Simulation summary

Formula; Symmetry; System; Theory; Remark; Result; experiment
NiCuAl; P3m1; -; EAM (force field); doubtful: it relaxed to a cell whose proportions differ from the given one's by over 8%; "C44 20.82 GPa; νH 0.336; longitudinal sound velocity vl (polycrystalline) 3.980 km s⁻¹; polycrystalline shear wave velocity 1.977 km s⁻¹; elastic Debye temperature θD 280.2 K"; -
rhombohedral GaInNAs; R3m; under uniaxial strain of -2% in the [0001] direction; PBE; -; mean transverse normal strain 0.450 %; -
HfTiO4; P21; -0.8% biaxial strain in the (001) plane; PBEsol; -; "d_max from Hf to its first coordination shell 2.212 Å; εzz (z normal to the (001) plane) 0.686 %"; -
wurtzite boron phosphide; P63mc; under biaxial strain of -0.5% in the (0001) plane; RPBE; -; harmonic mean of the directional hole effective masses 0.364 mₑ; -
rhombohedral HfTiCN; R3m; -; PET-OMat-S (machine-learned potential); -; enthalpy of formation -1.39 eV atom⁻¹; -
Mg2PCl; P-4m2; -; PET-OMat-S (machine-learned potential); -; lowest optical phonon frequency at Γ (imaginary shown as negative) -121.3 cm-1; -
tetragonal lanthanum zinc indium carbide La6ZnInC2; P4/mmm; -; AM05; -; volume 27.5 Å³/atom; -
cubic scandium nitride; F-43m; using the InN cell parameters; PBEsol; -; "⟨ε∞⟩ 6.693; polarization-averaged long-wavelength refractive index 2.587; refractive index difference ne − no 0.000"; "ScN (Fm-3m): electronic permittivity 8.3 (film, spectroscopic ellipsometry); unstrained ScN (Fm-3m): refractive index 2.46"